[r2SCAN] AsAlO₃ (space group R3m, no. 160), external pressure of 4.5 GPa: mean electron mass = 0.68 electron masses
[PET-OMat-S (machine-learned potential)] Pb₂CGe (space group Cm, no. 8): volume = 24 Å³ per atom
[PET-OMat-S (machine-learned potential)] NiPtPdFe (space group Pmmm, no. 47): shear modulus (Hill average) = 84.57 GPa, Young's modulus (Hill average) = 210.9 GPa
[r2SCAN] SnRuPb₂O₆ (space group C2/m, no. 12): net moment = 0.2 μB per atom
[r2SCAN] HgCdS₂ (space group P4̄m2, no. 115), -2.25% isotropic strain within the (001) plane: lowest optical phonon at the zone centre (negative if imaginary) = 24.62 cm⁻¹
[PBEsol] SiPbN₂F₂ (space group Cmmm, no. 65), external pressure of 7.5 GPa: computed band gap = 0.0 eV
[LDA] Cs2YAsSe (space group P-6m2): lattice constant a = 4.674 Å, lattice constant c = 10.41 Å, density = 4.286 g/cm³, mean distance to the nearest neighbour = 3.072 Å, shortest distance from As to its first shell of neighbours = 2.699 Å, longest distance from As to its first shell of neighbours = 2.699 Å
[HSE06@PBE] GeSi₃O₈ (space group C2/m, no. 12), +0.5% isotropic strain within the (100) plane: computed band gap = 5.4 eV
[PBEsol] Mg4SSeTe2 (space group P3m1): energy of formation = -1.0 eV per atom
[PET-MAD-S 1.6 (machine-learned potential)] Y₂GaBP₄ (space group Pm, no. 6): shear modulus (Hill average) = 51.69 GPa, Young's modulus (Hill average) = 128.9 GPa, Poisson's ratio (Hill average) = 0.247, longitudinal speed of sound in a polycrystal = 6.257 km/s, transverse speed of sound in a polycrystal = 3.628 km/s, elastic Debye temperature = 440.1 K
[rVV10] Ge2Si5C5 (space group Cm): volume = 16 Å³ per atom
[GW (G0W0@PBE)] NaCl-type caesium iodide: computed smallest direct gap = 6.100 eV [experiment: CsI (Pm-3m): band gap = 6.2 eV]
[r2SCAN] lithium rubidium sulphate (RbLiSO₄) (space group P6₃, no. 173) (remark: doubtful): hole mass (harmonic mean over directions) = 3.674 m_e
[PBE+D3(BJ)] Mo₂S₃Te (space group P3m1, no. 156): volume = 19 Å³ per atom
[PBE] Fe₁₃Tm₃C₂ (space group P6/mmm, no. 191): lattice constant a = 5.011 Å, lattice constant c = 10.72 Å
[PBE] ZrHf (space group Pm3̄m, no. 221) (remark: without LO-TO splitting): top optical phonon = 152 cm⁻¹
[r2SCAN] yttrium orthoscandate (YScO₃) (space group R3̄c, no. 167): hole mass (harmonic mean over directions) = 0.793 m_e
[MACE-MPA-0 (machine-learned potential)] Zn₂HgCdS₄ (space group Cm, no. 8), external pressure of 1.5 GPa: volume = 23 Å³ per atom
[AM05] cubic strontium difluoride (space group Fm3̄m, no. 225), +2.4% biaxial (110) strain at constant perpendicular cell length: energy relative to the unstrained cell = 8.425 meV/atom, mean in-plane stress, positive in tension = 3.307 GPa
[PBE] ZnAl2O4 spinel (space group Fd-3m): density = 4.454 g/cm³, mean distance to the nearest neighbour = 1.939 Å, lattice constant a = 8.177 Å, mean distance from the Al site to its 6 nearest neighbours = 1.933 Å [experiment: density = 4.55 g/cm³ (gahnite), a = 8.08 Å (spinel)]
[PBEsol] In₃ScN₄ (space group Cm, no. 8), +0.8% isotropic strain within the (001) plane: lattice constant a = 12.90 Å, lattice constant b = 3.560 Å, lattice constant c = 6.072 Å, density = 6.051 g/cm³, mean distance to the nearest neighbour = 2.131 Å, shortest distance from Sc to its first shell of neighbours = 2.103 Å
[r2SCAN+D3(BJ)] Mo₃TaS₈ (space group P6̄m2, no. 187), uniaxially strained by +4.5% along [0001]: mean transverse strain = -0.087 %
[PBE+D3(BJ)] ReMoS₂Se₂ (space group P6̄m2, no. 187): density of states within about 0.2 eV of the Fermi level = 0.387 states/eV per atom
[PET-MAD-S 1.6 (machine-learned potential)] Sn₄C₃Ge (space group P3m1, no. 156), -1.5% isotropic strain within the (112̄0) plane: energy relative to the unstrained cell = 5.407 meV/atom, mean in-plane stress, positive in tension = -3.158 GPa
[PBE] NiCo₄Rh (space group P3m1, no. 156): net moment = 1.3 μB per atom
[SevenNet-0 (machine-learned potential)] fluorite-type cobalt disilicide, -3% biaxial (001) strain at constant perpendicular cell length: energy relative to the unstrained cell = 24.92 meV/atom, mean in-plane stress, positive in tension = -11.55 GPa
[PBE+D3(BJ)] SnCdBr₆ (space group R3, no. 146): volume = 31 Å³ per atom
[PBE] TiTa2NbN4 (space group R3m), at 8 GPa: density of states within about 0.2 eV of the Fermi level = 0.428 states/eV per atom
[PBE] BiMn₂CuTe₄ (space group Cm, no. 8), +3% isotropic strain within the (010) plane: volume = 34 Å³ per atom
[rev-vdW-DF2] zirconium nitride iodide (ZrNI) (space group R3̄m, no. 166), -1.5% biaxial (0001) strain at constant perpendicular cell length: hole mass (harmonic mean over directions) = 0.570 m_e, energy relative to the unstrained cell = 6.766 meV/atom, mean in-plane stress, positive in tension = -3.533 GPa
[PBE] Fe₃Mn (space group C2/m, no. 12): volume = 11 Å³ per atom
[PBE+SOC] tungsten digermanide (WGe₂) (space group I4/mmm, no. 139), uniaxially strained by +0.75% along [001]: density of states within about 0.2 eV of the Fermi level = 0.290 states/eV per atom, mean Fermi velocity = 4.550 10⁵ m/s